First-principles data

formula; space group; system; theory; remark; result; experiment
ordered Ga₀.₅Al₀.₅As₀.₅Sb₀.₅; #156; -; r2SCAN; doubtful: the pseudopotential, basis or grid may have caused an error; lowest q = 0 optical phonon frequency ν_opt (minus sign if imaginary) 53.25 cm⁻¹; -
RbCsGeBrCl₃; #44; -; r2SCAN; doubtful: the cell and its end members may not have kept one structure; alloy formation enthalpy from the I4mm parent compounds CsRbGeBr₄ and CsRbGeCl₄ 14.13 meV/atom; -
MnNi5; Cmmm; on the lattice of TaNi5; r2SCAN; -; "density of states within about 0.2 eV of the Fermi energy 0.718 states/eV per atom; spin polarisation near the Fermi level -55.01 %; maximum local spin moment 3.711 Bohr magnetons"; -
Al₂GaAs₃; #44; at 2 GPa; r2SCAN; -; atomic volume 22.3 Å3/atom; -
Nb2AuC; P63/mmc; -; PET-OMat-S (machine-learned potential); -; atomic volume 15.3 Å3/atom; -
CaAlAg4; F-43m; -; r2SCAN-L; -; density of states within about 0.2 eV of the Fermi energy 0.444 states/eV per atom; -
Cd₂Pt; #225; -; PET-MAD-S 1.6 (machine-learned potential); -; enthalpy of formation -0.31 eV per atom; -
AlCuPdRh; #216; at 6 GPa; PET-MAD-S 1.6 (machine-learned potential); -; lowest q = 0 optical phonon frequency ν_opt (minus sign if imaginary) 189.1 cm⁻¹; -
Ag₂CuSr₃As₃; #155; at 4 GPa; r2SCAN+D4; -; density of states within about 0.2 eV of the Fermi energy 0.132 states/eV per atom; -
IrLu; #194; +2.4% uniaxial strain along [0001]; AM05; -; atomic volume 21.2 Å3/atom; unstrained IrLu (Pm-3m): volume = 18.50 Å³/atom (diffraction)
NbZrN₂; #59; -; PBEsol; -; atomic volume 11.1 Å3/atom; -
MgTe; F-43m; +1% uniaxial strain along [001]; HSE06; -; theoretical VBM–CBM gap 3.23 eV; unstrained MgTe (F-43m): band gap = 3.6 eV